According to PET-OMAD-S (machine-learned potential), CaMoS₂Cl (#119) (-3% strain applied along the [100] axis) has a volume per atom of 23.1 Å3/atom.
At the PBE level, BaSrZr2O6 (I-42m) (remark: doubtful) shows a m_h* (harmonic average over directions) of 1.520 m₀.
According to PBEsol, Hf2Zr3O10 (R-3m) (remark: doubtful: it includes the strain energy of another functional's geometry) has a formation enthalpy of -3.54 eV per atom.
According to PBE, Sr₂ZrPbO₆ (#225) (lattice parameters set to Ba₂ZrPbO₆ values) has an electron effective mass m* of 0.37 m₀.
According to PBE, a sheet of ZrPtS2Se2 has a unit-cell parameter a of 3.693 Å, a lattice constant b of 6.050 Å, a mean NN distance of 2.492 Å, a thickness excluding van der Waals radii of 3.314 Å, a shortest Zr–neighbor distance in the first coordination shell of 2.507 Å and a longest Zr bond length in the first coordination shell of 2.771 Å.
According to PBE, Nb₂O₅ (#25) ((001) biaxial strain, ε = +4.5%) has a volume per atom of 13.5 Å3/atom. When unstrained Nb2O5 (C2/c) is measured, the volume is 11.91 Å³/atom (diffraction).
According to PBE+U, Li₅CrGe₂O₈ (#5) has a unit-cell parameter a of 7.526 Å, a lattice constant b of 7.839 Å, a lattice parameter c of 6.310 Å and a β angle of the conventional unit cell of 90.50 °.
According to PBEsol, TiV4C3 (P63/mmc) (at 5 GPa) has a DOS near E_F (about ±0.4 eV) of 0.716 states/eV per atom.